At the mBJ level, FeLa2LiO6 in R-3 (-1.5% strain applied along the [0001] axis) (remark: not the ground state) shows a maximum spin magnetic moment on a single atom of 2.399 Bohr magnetons.

At the HSE06 level, Cr3GaHfSe8 in R3m (parallel spin alignment) shows a maximum spin magnetic moment on a single atom of 3.087 Bohr magnetons.

At the LAK level, AgCrP2S6 in P2/c (+2.4% strain applied along the [001] axis) (remark: not the ground state) shows a maximum spin magnetic moment on a single atom of 3.038 Bohr magnetons.

At the PBEsol level, FeIr2 in C2/m (parallel spin alignment) shows a maximum spin magnetic moment on a single atom of 2.066 Bohr magnetons, a near-Fermi-level density of states (DOS, window half-width ≈ 0.4 eV) of 1.148 states/eV per atom and a spin polarization near the Fermi level of 10.48 %.

According to HISS, SrMnSb2 in P4/nmm (+1.5% biaxial strain in the (001) plane) has a maximum spin magnetic moment on a single atom of 4.559 Bohr magnetons. Measurements on unstrained SrMnSb2 (orthorhombic Pnma) find an ordered moment of 4 μB (single crystal, for Mn, 80 K, single-crystal neutron diffraction).

According to HSE03, F6GaRu in R-3 has a maximum spin magnetic moment on a single atom of 0.897 Bohr magnetons.

According to TASK, H4Pb2CuO4I2 in P4mm has a maximum spin magnetic moment on a single atom of 0.657 Bohr magnetons.

At the PBEsol level, Cu2NiO2 in C2/c (parallel spin alignment) shows a maximum spin magnetic moment on a single atom of 1.331 Bohr magnetons.

At the LDA level, GdLiS2 in R-3m shows a maximum spin magnetic moment on a single atom of 6.907 Bohr magnetons.

At the r2SCAN level, ordered MnTa0.5Nb0.5O4 in P2 shows a maximum spin magnetic moment on a single atom of 3.690 Bohr magnetons and a median optical transition energy E_med of 4.674 eV.

According to r2SCAN, Ba2NiO4 in Fd-3m has a maximum spin magnetic moment on a single atom of 2.014 Bohr magnetons.

According to LDA+U, gillespite-type CrO10Si4Sr has a maximum spin magnetic moment on a single atom of 3.648 Bohr magnetons.

According to r²SCAN+rVV10, CdMn3Se2Te2 in R3m (on the lattice of CdZn3Se2Te2) has a maximum spin magnetic moment on a single atom of 4.521 Bohr magnetons.

According to OFR2, FeGaO4 in I41md (+1.6% biaxial strain in the (001) plane) has a maximum spin magnetic moment on a single atom of 2.124 Bohr magnetons.

At the r2SCAN level, MnNiO7V2 in C2 (-1.5% strain applied along the [001] axis) (remark: not the ground state) shows a maximum spin magnetic moment on a single atom of 4.152 Bohr magnetons, an energy relative to the unstrained structure of 0.984 meV per atom and a σ_uniaxial (tensile > 0) of -1.745 GPa.

At the HSE06 level, HoNaO2 in R-3m shows a maximum spin magnetic moment on a single atom of 3.939 Bohr magnetons.

At the DD-r²SCANH level, C10H2CuF12O4 in P-1 (under 2 GPa) shows a maximum spin magnetic moment on a single atom of 0.804 Bohr magnetons.

At the r²SCAN+rVV10 level, cubic perovskite F3NiTl ((110) plane strained biaxially by -2%) (remark: doubtful: the result may have an error that comes from the set-up or the analysis) shows a maximum spin magnetic moment on a single atom of 1.731 Bohr magnetons.

According to LAK, Ba2CoCuN in P4/mmm (using the Ba2CoAuN cell parameters) (remark: doubtful) has a maximum spin magnetic moment on a single atom of 1.758 Bohr magnetons.

At the HSE06 level, Cu2CrSiSe4 in Pmn21 (+1.2% biaxial strain in the (100) plane) shows a maximum spin magnetic moment on a single atom of 3.697 Bohr magnetons.

According to PBEsol, Cu2S5Sr2U in C2/m has a maximum spin magnetic moment on a single atom of 1.948 Bohr magnetons.

According to r2SCAN, MgMnO2 in P2_1/m (under +0.75% shear between [100] and [010]) has a maximum spin magnetic moment on a single atom of 4.462 Bohr magnetons, an energy relative to the unstrained structure of 0.151 meV per atom and a shear stress τ of 0.630 GPa.

According to HSE06, FeLaO3 in Imma has a maximum spin magnetic moment on a single atom of 4.188 Bohr magnetons. When FeLaO3 (orthorhombic perovskite, Pnma) is measured, the ordered moment is 4.6 μB (for Fe).

According to HISS, Mg2O3V in C2/m has a maximum spin magnetic moment on a single atom of 2.402 Bohr magnetons.